## SnPbGe6Se6Te2 (Pm)
WC results
remark: doubtful: it includes the strain energy of another functional's geometry
formation energy from the elements: -0.26 eV per atom

## Sr3TaN3 (Cmcm)
BLYP results
remark: doubtful: it includes the strain energy of another functional's geometry
formation energy from the elements: -1.34 eV per atom

## SrPbTi6O14 (Pm)
PBEsol results
formation energy from the elements: -3.02 eV per atom

## RuB (Immm)
PBEsol results
formation energy from the elements: -0.34 eV per atom

## YPdAs2 (P4/nmm)
r2SCAN+D3(BJ) results
formation energy from the elements: -1.01 eV per atom

## SnSi5N8 (F-43m)
LDA results
remark: doubtful: it includes the strain energy of another functional's geometry
formation energy from the elements: -1.16 eV per atom

## Ga5AlN2As4 (Cm)
mBEEF results
remark: doubtful: it includes the strain energy of another functional's geometry
formation energy from the elements: -0.30 eV per atom

## TiPd3 (I4/mmm)
HSE06 results
remark: doubtful: it includes the strain energy of another functional's geometry
formation energy from the elements: -0.74 eV per atom
experimental value: TiPd3 (P63/mmc): formation enthalpy -260 kJ/mol